Computed values

MACE-MPA-0 (machine-learned potential) gives TiSi2O6 (C2, #5) (uniaxial [010] strain of +2.4%) a volume per atom of 15.5 A^3/atom.

MACE-MPA-0 (machine-learned potential) gives Ag2Cr2SnS6 (C2) an energy relative to the C2/m ordering with 67% unlike pairs of -1.747 meV atom⁻¹.

DFT-PBEsol gives IrIn2 (Fddd, #70) (uniaxial [100] strain of -1.5%) a density of states within about 0.4 eV of the Fermi energy of 0.523 states/eV per atom, a strain energy per atom of 2.027 meV atom⁻¹ and a uniaxial stress (tension positive) of -2.127 GPa.

hybrid DFT (HSE06) gives Ca2Au4GaGe3 (P-4m2, #115) (at a pressure of 4 GPa) (remark: doubtful: the average over energy may be far from the value at the Fermi level itself, and can even change the other way) a density of states within about 0.2 eV of the Fermi energy of 0.300 states/eV per atom.

r²SCAN+D3(BJ) gives HfV2SSe5 (P3m1, #156) (lattice parameters set to HfZr2SSe5 values) an avg. NN distance r_NN of 2.576 Å and an average nearest-neighbor distance at the 6-coordinate V site of 2.550 Å.

r²SCAN+rVV10 predicts that MgHgZn2S3Se (Cm, #8) has a volume per atom of 22.4 A^3/atom.

hybrid DFT (HSE06) predicts that VAu5As (P4/mmm) (on the lattice of VPd5As) has a magnetic moment per atom of 0.42 μB/atom.

HSE06+D3 predicts that C11H8BrN3O (P-1, #2) (at a pressure of 3 GPa) has a volume per atom of 9.2 A^3/atom. In the lab, C11H8BrN3O (P-1) at ambient pressure shows a volume of 10.68 Å³/atom (120 K, diffraction).